Mg₇Si₄O₁₆H₂ in C2 by vdW-DF-cx => mean atomic volume 9.4 Å3/atom; vs experimental value: Mg7Si4O16H2 (Pmma): volume = 9.28 Å³/atom (diffraction)
colquiriite AlCaLiF₆ by HSE => mean atomic volume 11.7 Å3/atom; vs experimental value: volume = 11.57 Å³/atom (diffraction)
Au₂Nb in P6/mmm by PBE0 => mean atomic volume 17.1 Å3/atom; vs experimental value: volume = 16.69 Å³/atom (diffraction)
Th2Se5 in Pbcn by B3LYP => mean atomic volume 25.8 Å3/atom; vs experimental value: volume = 24.07 Å³/atom (diffraction)
InPS₄ in I-4 by r²SCAN => mean atomic volume 25.0 Å3/atom; vs experimental value: volume = 23.87 Å³/atom (diffraction)
defect chalcopyrite In₂ZnTe₄ by AM05 => mean atomic volume 33.6 Å3/atom
α-Al₃Y by vdW-DF2 => mean atomic volume 20.6 Å3/atom
KSbSe2 in P-1 by HSE06+D3 => mean atomic volume 28.4 Å3/atom; vs experimental value: volume = 30.48 Å³/atom (diffraction)
phenakite-type MoLi₂O₄ by BLYP => mean atomic volume 14.3 Å3/atom; vs experimental value: volume = 13.49 Å³/atom (150 K, diffraction)
kamiokite (Mo₃Fe₂O₈) by HSEsol => mean atomic volume 10.8 Å3/atom; vs experimental value: volume = 11.20 Å³/atom (diffraction)
InBiBa₂Se₅ in Cmc2₁ by AM05 => mean atomic volume 30.2 Å3/atom; vs experimental value: volume = 30.29 Å³/atom (293 K, diffraction)
B2 IrY in Pm-3m by BEEF-vdW => mean atomic volume 20.4 Å3/atom; vs experimental value: volume = 19.65 Å³/atom (diffraction)